DFT results

Calculations on Zn substituting for Fe in FeAl2 (P4/mmm, no. 123) (substituted fraction x = 1/8) with DFT (r2SCAN) (remark: doubtful: the cell isn't fully relaxed) yield a ΔE_sub of 1.84 eV.

With DFT (r2SCAN), we obtain for a neutral P self-interstitial in LaMnRuP2 (I-4m2, no. 119) (periodic cell with 25 atoms) a max. displacement of host atoms of 0.546 Å.

Calculations on a neutral Ag vacancy (site 2 of 4) in Ag6InSb (Pmm2, no. 25) (supercell size: 32 atoms, reference: pure elements) with DFT (r2SCAN) yield a formation energy E_f of 0.32 eV.

With DFT (r2SCAN), we obtain for Co substituting for Mn in MnIr4Ga3 (I4/mmm, no. 139) (substituted fraction x = 1/4) a ΔE_sub of 1.19 eV.

Calculations on the (10-10) surface plane of TiPt2Ga (P63/mmc, no. 194) (film thickness 10.9 Å) with WC yield an electronic DOS in a window of about ±0.2 eV centered on the Fermi energy of 0.609 states/eV per atom.

With r2SCAN+SOC, we obtain for Ge2SbTe4 (C2/m, no. 12) a theoretical band gap of 0.00 eV.

Calculations on neutral Li at an interstitial site in Na2Te3Mo3O16 (C2, no. 5) (periodic cell with 24 atoms) with hybrid DFT (HSE06) yield a theoretical largest spacing between adjacent energy levels near the Fermi level of 2.147 eV, a theoretical E_LUMO − E_HOMO of 1.571 eV and a total spin magnetic moment of the cell of 1 μB. When undoped Na2Te3Mo3O16 (C2) is measured, the band gap is 2.95 eV.

Calculations on Re substituting for Pb in tetragonal lead titanium oxide (P4mm, no. 99) (substituted fraction x = 1/8) with hybrid DFT (HSE06) (remark: doubtful) yield a theoretical largest spacing between adjacent energy levels near the Fermi level of 1.077 eV.